Within PBEsol, monoclinic GaInY4O (Pm) is found to have an atomic volume of 24.5 A^3/atom.
triclinic Al3Ag2Cu2 (P1) was studied in HSE06, where its atomic volume equals 15.0 A^3/atom.
Within PBEsol, hexagonal AlNbTiN (P-6m2) is found to have an atomic volume of 13.4 A^3/atom.
monoclinic CaSrBa2SeS3 (Pm) was studied in r²SCAN, where its atomic volume equals 29.9 A^3/atom.
hexagonal Ti3Hf3Ge2Si (P-62m) was studied in r²SCAN, where its atomic volume equals 17.5 A^3/atom.
Y2Ge2O7 (C2/m) was studied in AM05, where its atomic volume equals 14.2 A^3/atom. In experiments on Y2Ge2O7 (P43212), the volume is 13.01 Å³/atom (295 K, diffraction).
monoclinic Ga3Al2P4As (Cm) was studied in MACE-MPA-0 (machine-learned potential), where its atomic volume equals 21.3 A^3/atom.
tetragonal InGaRu4Sc2 (P4/mmm) was studied in PET-MAD-S 1.6 (machine-learned potential), where its atomic volume equals 15.6 A^3/atom.
cubic BiCu3S4 (P-43m) was studied in PBEsol, where its atomic volume equals 19.8 A^3/atom.
NbV4Mn5 (P4/mmm) was studied in SevenNet-l3i5 (machine-learned potential), where its atomic volume equals 12.3 A^3/atom.
rhombohedral Co4RhIr3 (R3m) was studied in r²SCAN, where its atomic volume equals 12.8 A^3/atom.
rhombohedral ScHCl (R-3m) was studied in r2SCAN+D3(BJ), where its atomic volume equals 15.2 A^3/atom.
Within r²SCAN, Zr2CoNiGe2 (Pmc21) is found to have an atomic volume of 15.4 A^3/atom.
Within r2SCAN+D4, monoclinic Ga2S2Te (Cc) is found to have an atomic volume of 25.4 A^3/atom.
tetragonal Al5As4Bi (I-4) was studied in PBEsol, where its atomic volume equals 24.4 A^3/atom.
orthorhombic TiWHf2O8 (Cmm2) was studied in r²SCAN, where its atomic volume equals 11.7 A^3/atom.